DFT results

LiNbO3-type MgTiO3, uniaxial [0001] strain of -1.5%, laterally clamped by DD-r2SCANH -> calculated direct band gap 5.790 eV; vs observed: unstrained MgTiO3 (R-3): band gap = 3.7 eV (298 K)
tetragonal CoPt8 [I4/mmm], at 10 GPa by r2SCAN -> softest optical mode frequency at q = 0 (negative if unstable) 100.8 1/cm
rhombohedral InGa3BP5 [R3m] by MACE-MPA-0 (machine-learned potential) -> G_H 36.03 GPa, Young's modulus (Voigt–Reuss–Hill average) 93.37 GPa, elastic stiffness constant C11 120.9 GPa, elastic stiffness constant C12 52.05 GPa, elastic stiffness constant C13 45.06 GPa, elastic stiffness constant C33 163.8 GPa
orthorhombic Co3Cd2B2 [Cmmm] by PBEsol -> calculated VBM–CBM gap 0.0 eV
monoclinic MoP2 [C2/m] by r2SCAN -> V/N 15 Å3/atom
monoclinic Rb4Pd2Se3S [Cm] by PBEsol -> ΔE_f -0.9 eV per atom
Ta2In [I4/mmm] by HSE06 -> ΔE_f 0.1 eV per atom
orthorhombic Hf8TeSeS2 [Imm2] by PBEsol -> bulk modulus B_0 129 GPa
In2GaNSb2 [P3m1] by PBEsol (remark: doubtful) -> electron-phonon resistivity at 300 K 114 uOhm cm
trigonal SnPtS2Se2 [P-3m1], under biaxial strain of +2% in the (0001) plane by HSE06+D3(BJ) -> V/N 21 Å3/atom
orthorhombic Co3Ga2Ge [Cmmm], +3.6% shear deformation between [100] and [001] by MACE-MPA-0 (machine-learned potential) -> softest optical mode frequency at q = 0 (negative if unstable) 104.1 1/cm
hexagonal ScSe [P-6m2] by r2SCAN -> electron-phonon resistivity at 300 K 80 uOhm cm
tetragonal SrSnN2 [I-42d], lattice parameters set to CaSnN2 values by HSE06 -> calculated VBM–CBM gap 2.8 eV
trigonal HfZrSe3Te [P3m1], under biaxial strain of +1% in the (0001) plane by r2SCAN+rVV10 (remark: without LO-TO splitting) -> highest Γ-point phonon frequency 248 1/cm
Pd [Fm-3m] by BEEF-vdW -> V/N 16 Å3/atom; vs observed: volume = 14.71 Å³/atom (diffraction)
tetragonal SrFeCoSi2 [I-4m2], under biaxial strain of +0.75% in the (001) plane by r2SCAN -> softest optical mode frequency at q = 0 (negative if unstable) 148.9 1/cm
rhombohedral LiIrBi2O6 [R3] by TM -> V/N 12 Å3/atom
monoclinic Y2O2S [C2/c] by r2SCAN (remark: without LO-TO splitting) -> highest Γ-point phonon frequency 577 1/cm
trigonal HfZr5C3N3 [P3m1] by MACE-MPA-0 (machine-learned potential) -> G_H 131.2 GPa, Young's modulus (Voigt–Reuss–Hill average) 329.8 GPa, elastic stiffness constant C11 432.1 GPa, elastic stiffness constant C12 134.5 GPa, elastic stiffness constant C13 110.4 GPa, elastic stiffness constant C33 457.1 GPa
Zr2InAl [P4/mmm], +1% biaxial strain in the (100) plane by HSE06 -> calculated VBM–CBM gap 0.0 eV
hexagonal TaAuAl [P-62m] by vdW-DF-cx -> density of states within about 0.2 eV of the Fermi energy 0.666 states/eV per atom
Hg2Zn2S3Se [R3m] by r2SCAN (remark: doubtful) -> κ_L,c(300 K) 0.406 W m⁻¹ K⁻¹
SiBr3 [R-3] by SevenNet-l3i5+D3(BJ) (machine-learned potential) -> V/N 34 Å3/atom; vs observed: SiBr3 (C2/m): volume = 33.76 Å³/atom (173 K, diffraction)
orthorhombic LuGa2N3 [Imm2] by r2SCAN -> conduction-band effective mass 0.24 mₑ